DFT results

AlSr₂VO₆ [P4/mmm, #123] | TPSS | near-Fermi-level density of states (DOS, window half-width ≈ 0.2 eV): 0.089 states/eV per atom
In₂AlN₂As [P3m1, #156] | DFT (PBEsol) | near-Fermi-level density of states (DOS, window half-width ≈ 0.2 eV): 0.223 states/eV per atom
D022 tantalum trialuminide [I4/mmm, #139], under uniaxial strain of -1% in the [001] direction | DFT-LDA | near-Fermi-level density of states (DOS, window half-width ≈ 0.2 eV): 0.145 states/eV per atom | E_strain: 1.372 meV/atom | σ (uniaxial, tension positive): -2.847 GPa | avg. Fermi velocity v_F: 3.400 10⁵ m/s
manganese(II) sulfide [Fm3̄m, #225] | PBE+SOC (remark: not the ground state) | near-Fermi-level density of states (DOS, window half-width ≈ 0.2 eV): 0.614 states/eV per atom | avg. Fermi velocity v_F: 5.705 10⁵ m/s | highest spin magnetic moment among all atomic sites: 3.899 μ_B; vs experiment: ordered moment 4.54 μB (for Mn, at 4.2 K, by neutron diffraction)
Sn2Cd2S3Te, sheet | DFT-LDA | near-Fermi-level density of states (DOS, window half-width ≈ 0.2 eV): 0.203 states/eV per atom
PbSiGe₂ [R3m, #160], constrained to the SnSiGe₂ lattice | DFT (PBE) | near-Fermi-level density of states (DOS, window half-width ≈ 0.2 eV): 0.123 states/eV per atom
Hf₃MoN₂ [Amm2, #38] | DFT (PBEsol) | near-Fermi-level density of states (DOS, window half-width ≈ 0.2 eV): 0.472 states/eV per atom
ordered InSb₀.₈As₀.₂ [R3m, #160] | DFT (PBEsol) (remark: doubtful) | near-Fermi-level density of states (DOS, window half-width ≈ 0.2 eV): 0.034 states/eV per atom
Nb₂Ru₃ [R3̄m, #166], constrained to the Mo₂Ru₃ lattice | RPBE | near-Fermi-level density of states (DOS, window half-width ≈ 0.2 eV): 1.076 states/eV per atom
layered perovskite Sr₂MoO₄ [I4/mmm, #139], strained +6.75% in shear between [001] and [100] | DFT (PBE) | near-Fermi-level density of states (DOS, window half-width ≈ 0.2 eV): 0.354 states/eV per atom
perovskite-type ScRh₃B | SCAN (remark: doubtful: the average over energy may be far from the value at the Fermi level itself, and can even change the other way) | near-Fermi-level density of states (DOS, window half-width ≈ 0.2 eV): 0.589 states/eV per atom
ordered Hf₀.₂₅Zr₀.₅Ti₀.₂₅Si [Pm, #6], +1% biaxial strain parallel to (001) | WC | near-Fermi-level density of states (DOS, window half-width ≈ 0.2 eV): 0.282 states/eV per atom
LaPt2Si2 [I4/mmm], on the lattice of LuPt2Si2 | r²SCAN+D3(BJ)-ATM | near-Fermi-level density of states (DOS, window half-width ≈ 0.2 eV): 0.563 states/eV per atom
AuCuSn₂ [P3̄m1, #164], under uniaxial strain of -1.5% in the [0001] direction | optB88-vdW | near-Fermi-level density of states (DOS, window half-width ≈ 0.2 eV): 0.339 states/eV per atom | avg. Fermi velocity v_F: 11.15 10⁵ m/s | σ (uniaxial, tension positive): -1.828 GPa
TiNbCu4Al2 [P4/mmm] | DFT (PBE) | near-Fermi-level density of states (DOS, window half-width ≈ 0.2 eV): 0.505 states/eV per atom
BeAg₂SiC₂ [P6̄m2, #187] | r2SCAN meta-GGA | near-Fermi-level density of states (DOS, window half-width ≈ 0.2 eV): 0.244 states/eV per atom